Compound  Space group  Case  Theory  Remark  Result  expt.
Sc4N2Se3  C2/m  neutral Sc interstitial, 27-atom cell  DFT (PBEsol)  -  computed largest gap near EF 0.850 eV; computed E_LUMO − E_HOMO 0.000 eV  -
Li₂SnGeS₄  #8  silicon-on-germanium substitution, 1 in every 4 substituted  DFT-LDA  -  computed largest gap near EF 1.824 eV; computed E_LUMO − E_HOMO 1.824 eV  -
Zn4In4PO9  Cm  close pair  HISS  -  computed largest gap near EF 1.397 eV; computed E_LUMO − E_HOMO 1.397 eV  -
ordered WS₁.₄Se₀.₆  #8  -  r2SCAN0  -  computed largest gap near EF 2.350 eV; computed E_LUMO − E_HOMO 2.350 eV  WS1.4Se0.6 (alloy, P63/mmc): optical gap 1.81 eV (1 layer, micro-photoluminescence peak)
beta-TaNO  #14  tellurium-on-tantalum substitution, with 12.5% tellurium  mBJ  -  computed largest gap near EF 1.542 eV; computed E_LUMO − E_HOMO 0.000 eV  undoped TaNO (P21/c): band gap 2.25 eV (powder, optical)
Ba₂CdS₃  #62  scandium-on-barium substitution (10-fold site), 1 in every 16 substituted  HSE06 hybrid DFT  -  computed largest gap near EF 2.884 eV; computed E_LUMO − E_HOMO 0.000 eV  -
BaIn₂Te₄  #125  -  DD-r2SCANH  -  computed largest gap near EF 1.892 eV; computed E_LUMO − E_HOMO 1.892 eV  -
Ca₂LaNbO₆  #7  -  DFT (PBEsol)  -  computed largest gap near EF 3.513 eV; computed E_LUMO − E_HOMO 3.513 eV  -
ordered Cd₀.₇₅Zn₀.₂₅Se  #215  -  DD-RSH-CAM  -  computed largest gap near EF 1.788 eV; computed E_LUMO − E_HOMO 1.788 eV  -
hexagonal GeSb₄Te₇  -  tungsten-on-antimony substitution (site 2 of 2), 1 in every 16 substituted  HSE06 hybrid DFT  -  computed largest gap near EF 0.485 eV; computed E_LUMO − E_HOMO 0.485 eV; total spin moment ms of the cell 3 μ_B; largest local magnetic moment (spin contribution) 2.108 μ_B  GeSb4Te7 (amorphous): optical gap 0.5 eV (film, optical transmission)
LiSrCrF₆  #149  neutral native strontium interstitial, calculated in a cell of 27 atoms  HSE06 hybrid DFT  doubtful  computed largest gap near EF 3.111 eV  -
MgV₂HfO₆  #146  neutral oxygen-site vacancy (site 1 of 2), calculated in a cell of 40 atoms  HSE06 hybrid DFT  doubtful  computed largest gap near EF 1.017 eV  -
FeSi2  Cmce  W substituting for Fe (site 1 of 2), 12.5% W  HSE06 hybrid DFT  -  computed largest gap near EF 0.713 eV; computed E_LUMO − E_HOMO 0.713 eV  undoped FeSi2 (β, Cmce): band gap 0.87 eV (pseudo-direct, approximate)
Rb2HgO2  I4/mmm  Cd substituting for Hg, 1 in 9  r2SCAN meta-GGA  -  computed largest gap near EF 2.524 eV; computed E_LUMO − E_HOMO 2.524 eV  -
MgV₂O₆  #12  -  AK13  doubtful: this method may have relaxed the cell to another structure than the given one  computed largest gap near EF 2.914 eV; computed E_LUMO − E_HOMO 2.914 eV  -
BaMgBiH  #156  -  r2SCANh  -  computed largest gap near EF 2.321 eV; computed E_LUMO − E_HOMO 2.321 eV  -
Li₃TaO₄  #217  -  GW (G0W0 from PBE)  -  computed largest gap near EF 6.570 eV; computed E_LUMO − E_HOMO 6.570 eV  Li3TaO4 (alloy, Fm-3m): band gap 4.65 eV
YSc₄In₃N₈  #8  oxygen-on-nitrogen substitution (site 7 of 8), 1 in every 16 substituted  HSE06 hybrid DFT  -  computed largest gap near EF 2.252 eV; computed E_LUMO − E_HOMO 0.000 eV  -
kotoite-type Co₃B₂O₆  -  -  HSE06 hybrid DFT  not the ground state  computed largest gap near EF 3.832 eV; computed E_LUMO − E_HOMO 3.832 eV; largest local magnetic moment (spin contribution) 2.716 μ_B  -
Y₂H₂ClI₃  #156  neutral hydrogen-site vacancy (site 1 of 2), calculated in a cell of 32 atoms  HSE06+D3  -  computed largest gap near EF 1.959 eV; computed E_LUMO − E_HOMO 1.183 eV; total spin moment ms of the cell 1 μ_B; largest local magnetic moment (spin contribution) 0.169 μ_B  -
CdHg₂SeO₆  #2  -  mBEEF  -  computed largest gap near EF 1.670 eV; computed E_LUMO − E_HOMO 1.670 eV  -
chalcopyrite LiAlTe₂  -  -  r2SCAN+rVV10  -  computed largest gap near EF 2.671 eV; computed E_LUMO − E_HOMO 2.671 eV  -
Cd₆SeTe₅  #146  bismuth-on-cadmium substitution (site 4 of 4), 1 in every 12 substituted  LAK  -  computed largest gap near EF 1.083 eV; computed E_LUMO − E_HOMO 0.000 eV  -
Ag3SbF12  P-1  neutral F vacancy (site 2 of 6), 32-atom cell  HSE06 hybrid DFT  -  computed largest gap near EF 0.838 eV; computed E_LUMO − E_HOMO 0.247 eV; largest local magnetic moment (spin contribution) 0.644 μ_B  -
MgGeP₂  #122  niobium-on-germanium substitution, 1 in every 8 substituted  evGW@r2SCAN  -  computed largest gap near EF 0.955 eV; computed E_LUMO − E_HOMO 0.830 eV  undoped MgGeP2 (sphalerite, F-43m): band gap 2.0 eV
fergusonite LuNbO4  C2/c  -  r2SCAN-L  -  computed largest gap near EF 3.660 eV; computed E_LUMO − E_HOMO 3.660 eV  -
Li₄OBr₂  #139  -  DFT-LDA  -  computed largest gap near EF 4.436 eV; computed E_LUMO − E_HOMO 4.436 eV  -
Ag6GeSO8  I41/amd  -  DFT-LDA  -  computed largest gap near EF 0.526 eV; computed E_LUMO − E_HOMO 0.062 eV  -
In2Al4P5Sb  P3m1  -  DFT (PBEsol)  -  computed largest gap near EF 0.264 eV; computed E_LUMO − E_HOMO 0.264 eV  -
Tl2ZrS3  P21/m  -  HSEsol  -  computed largest gap near EF 1.363 eV; computed E_LUMO − E_HOMO 1.363 eV  -
Mg₂Cd₄SSe₅  #6  antimony-on-selenium substitution (site 1 of 5), 1 in every 10 substituted  HSE06 hybrid DFT  -  computed largest gap near EF 0.879 eV; computed E_LUMO − E_HOMO 0.000 eV; total spin moment ms of the cell 1 μ_B; largest local magnetic moment (spin contribution) 0.458 μ_B  -
BeCdHgS₃  #156  -  r2SCAN meta-GGA  -  computed largest gap near EF 1.224 eV; computed E_LUMO − E_HOMO 1.224 eV  -